Task: estimate the r²SCAN result for AgNa2AsS4 (space group Pmn21).
Answer: effective mass of electrons 0.36 m₀

Q: What does GGA-PBEsol give for Li2HgSiSSe3 (space group P1) (P1 ordering, 50% unlike pairs)?
A: The effective mass of electrons is 0.18 m₀.

Task: estimate the rVV10 result for TaNb2Se6H3 (space group Cc).
Answer: effective mass of electrons 0.64 m₀

Q: What does AK13 give for alpha-cristobalite GeO2?
A: The effective mass of electrons is 0.67 m₀.

Task: estimate the LDA result for CH3F2NOS (space group P-1) (under 0.5 GPa pressure).
Answer: effective mass of electrons 1.82 m₀

Q: What does r2SCAN+D3(BJ) give for C26H26S2 (space group P-1) (under 4 GPa pressure)?
A: The effective mass of electrons is 2.07 m₀.

Task: estimate the r2SCAN+rVV10 result for AlInSe3 (space group R3m).
Answer: effective mass of electrons 0.15 m₀

Q: What does rSCAN give for AuC6F5 (space group Cmcm)?
A: The effective mass of electrons is 0.92 m₀.

Q: What does MS0 give for CdZn7O8 (space group P3m1)?
A: The effective mass of electrons is 0.15 m₀.

Q: What does HSE06 give for BaSrLa2CoTe2O12 (space group R3)?
A: The effective mass of electrons is 0.58 m₀.

Task: estimate the GGA-PBEsol result for Pd2SnS6 (space group C2/m) (on the lattice of Pd2GeS6).
Answer: effective mass of electrons 0.62 m₀

Task: estimate the MS-PBEl result for Ga2Se2Te (space group I41md) (+0.5% biaxial strain in the (100) plane).
Answer: effective mass of electrons 0.19 m₀

Q: What does HSE06+D3 give for SiH4 (space group I-43m) (-0.8% biaxial strain in the (111) plane) (remark: doubtful)?
A: The effective mass of electrons is 0.92 m₀.

Q: What does r²SCAN give for Ga2AlN2P (space group Imm2)?
A: The effective mass of electrons is 0.18 m₀.

Q: What does PBEsol+D3(BJ) give for Bi2O2Se (space group I4/mmm) (+1.5% uniaxial strain along [100], other dimensions held) (remark: doubtful: the gap is so narrow that the bands may be inverted)?
A: The effective mass of electrons is 0.15 m₀.
Experimentally, unstrained Bi2O2Se (I4/mmm) has an electron mass of 0.13 m_e (in the basal plane, Shubnikov-de Haas oscillations).

Task: estimate the PBEsol+D3(BJ) result for CClN (space group Pmmn) (at 4.5 GPa).
Answer: effective mass of electrons 0.69 m₀

Q: What does r2SCAN+rVV10 give for C6H10Cl4N4Pt (space group P-1)?
A: The effective mass of electrons is 2.58 m₀.

Q: What does r²SCAN give for RbNaAg2Te2 (space group P-3m1)?
A: The effective mass of electrons is 0.11 m₀.

Q: What does r²SCAN give for BaPbSeTe (space group R3m)?
A: The effective mass of electrons is 0.24 m₀.

Q: What does rVV10 give for K2LaSbTe3S (space group Pm) (remark: doubtful)?
A: The effective mass of electrons is 0.24 m₀.

Q: What does optB88-vdW give for In2Al4As5P (space group P3m1)?
A: The effective mass of electrons is 0.09 m₀.

Task: estimate the GGA-PBEsol result for KNaCdSnS4 (space group C2).
Answer: effective mass of electrons 0.28 m₀

Task: estimate the r2SCAN+D3(BJ) result for C8H8BrNO2 (space group P21).
Answer: effective mass of electrons 4.14 m₀

Task: estimate the HSE06 result for BeAs2 (space group C2/c) (-0.8% biaxial strain in the (001) plane) (remark: doubtful).
Answer: effective mass of electrons 0.38 m₀

Q: What does LDA give for Cl (space group Pbca) (under 6 GPa pressure)?
A: The effective mass of electrons is 0.64 m₀.

Task: estimate the rev-vdW-DF2 result for Ge4SeTe3 (space group Pm) (+0.8% uniaxial strain along [100]) (remark: doubtful: the gap is so narrow that the bands may be inverted).
Answer: effective mass of electrons 0.56 m₀

Task: estimate the r²SCAN result for TlPbBr3 (space group I4/mcm).
Answer: effective mass of electrons 0.25 m₀

Task: estimate the HSE06+D3(BJ) result for C6H10INO2 (space group P-1) (under 2 GPa pressure) (remark: doubtful).
Answer: effective mass of electrons 3.16 m₀

Task: estimate the r²SCAN result for CdZn4S2Se3 (space group R3m) (biaxially strained by -2.4% in the (0001) plane).
Answer: effective mass of electrons 0.15 m₀

Task: estimate the GGA-PBEsol result for RbKCdO2 (space group I4mm) (biaxially strained by +1.5% in the (001) plane).
Answer: effective mass of electrons 0.65 m₀

Task: estimate the GGA-PBEsol result for NaLiZnTe2 (space group P3m1).
Answer: effective mass of electrons 0.11 m₀

Task: estimate the r²SCAN result for Sn3Ge2SiN8 (space group R3m) (-0.5% uniaxial strain along [1-100]).
Answer: effective mass of electrons 0.22 m₀